Within DFT-r2SCAN, ScTi4Co3Pd12 (P4mm) (remark: the magnetic order is undecided) is found to have a max. atomic moment of 1.83 μB, a magnetisation μ0M of 0.12 T, an abs((N_↑ − N_↓)/(N_↑ + N_↓)) at EF of 65 % and a FM stabilisation energy against the most favourable competing order of 0.0 meV per magnetic atom. Within r2SCAN+U, BaSrTiF6 (Pc) is found to have a max. atomic moment of 1.30 μB, a magnetisation μ0M of 0.00 T and a FM stabilisation energy against the most favourable competing order of -2 meV per magnetic atom. Cu2FeAlO5 (P1) was studied in r2SCAN+U, where its max. atomic moment equals 3.86 μB, its magnetisation μ0M equals 0.00 T and its FM stabilisation energy against the most favourable competing order equals -112 meV per magnetic atom. Fe2ScSbS5 (P-1) was studied in r2SCAN+rVV10, where its max. atomic moment equals 3.23 μB, its magnetisation μ0M equals 0.01 T and its FM stabilisation energy against the most favourable competing order equals -268 meV per magnetic atom. Within DFT-r2SCAN, Fe4Ni2Pt (P2/m) is found to have a max. atomic moment of 3.05 μB, a magnetisation μ0M of 1.84 T, an abs((N_↑ − N_↓)/(N_↑ + N_↓)) at EF of 56 % and a FM stabilisation energy against the most favourable competing order of 55 meV per magnetic atom. BaFe2P4 (I4/mmm) was studied in DFT-r2SCAN (remark: the magnetic order is undecided), where its max. atomic moment equals 1.47 μB, its magnetisation μ0M equals 0.00 T, its abs((N_↑ − N_↓)/(N_↑ + N_↓)) at EF equals 0.00 % and its FM stabilisation energy against the most favourable competing order equals -3 meV per magnetic atom. Mn3Zn2Ge5 (Amm2) was studied in DFT-r2SCAN, where its max. atomic moment equals 3.95 μB, its magnetisation μ0M equals 0.07 T, its abs((N_↑ − N_↓)/(N_↑ + N_↓)) at EF equals 9 % and its FM stabilisation energy against the most favourable competing order equals -47 meV per magnetic atom. Ti4In3B2 (Pm) was studied in DFT-r2SCAN (remark: the magnetic order is undecided), where its max. atomic moment equals 0.93 μB, its magnetisation μ0M equals 0.03 T and its abs((N_↑ − N_↓)/(N_↑ + N_↓)) at EF equals 6 %. NaV4O8 (I-4) was studied in DFT-r2SCAN, where its max. atomic moment equals 1.03 μB, its magnetisation μ0M equals 0.41 T, its abs((N_↑ − N_↓)/(N_↑ + N_↓)) at EF equals 100 % and its FM stabilisation energy against the most favourable competing order equals 14 meV per magnetic atom. FeAgAl2 (P4/mmm) was studied in DFT-r2SCAN, where its max. atomic moment equals 1.09 μB, its magnetisation μ0M equals 0.00 T, its abs((N_↑ − N_↓)/(N_↑ + N_↓)) at EF equals 0.00 % and its FM stabilisation energy against the most favourable competing order equals -17 meV per magnetic atom. Within r2SCAN+rVV10, ZrCoNi2P (Cmce) (remark: the magnetic order is undecided) is found to have a max. atomic moment of 0.51 μB, a magnetisation μ0M of 0.08 T, an abs((N_↑ − N_↓)/(N_↑ + N_↓)) at EF of 27 % and a FM stabilisation energy against the most favourable competing order of 2 meV per magnetic atom. Mn2IrO4(O2) (Pm) was studied in r2SCAN+U, where its max. atomic moment equals 3.34 μB, its magnetisation μ0M equals 0.54 T, its abs((N_↑ − N_↓)/(N_↑ + N_↓)) at EF equals 77 % and its FM stabilisation energy against the most favourable competing order equals -37 meV per magnetic atom. Within r2SCAN+U, Ga2VO4 (Imma) is found to have a max. atomic moment of 2.15 μB, a magnetisation μ0M of 0.00 T, an abs((N_↑ − N_↓)/(N_↑ + N_↓)) at EF of 0.00 % and a FM stabilisation energy against the most favourable competing order of -119 meV per magnetic atom. Within DFT-r2SCAN, VMnB2 (Amm2) is found to have a max. atomic moment of 2.40 μB, a magnetisation μ0M of 0.70 T, an abs((N_↑ − N_↓)/(N_↑ + N_↓)) at EF of 25 % and a FM stabilisation energy against the most favourable competing order of 4 meV per magnetic atom. YFe3 (R-3m) was studied in DFT-r2SCAN, where its max. atomic moment equals 2.69 μB, its magnetisation μ0M equals 1.20 T, its abs((N_↑ − N_↓)/(N_↑ + N_↓)) at EF equals 47 % and its FM stabilisation energy against the most favourable competing order equals 92 meV per magnetic atom. Experimentally, it has an ordered moment of 1.77 μB (polycrystal, for Fe, 2 K, mean over Fe sites) and a saturation moment per atom of 1.25 μB. Within r2SCAN+rVV10, Bi2TaO5 (Immm) is found to have a max. atomic moment of 0.05 μB, a magnetisation μ0M of 0.07 T and an abs((N_↑ − N_↓)/(N_↑ + N_↓)) at EF of 48 %.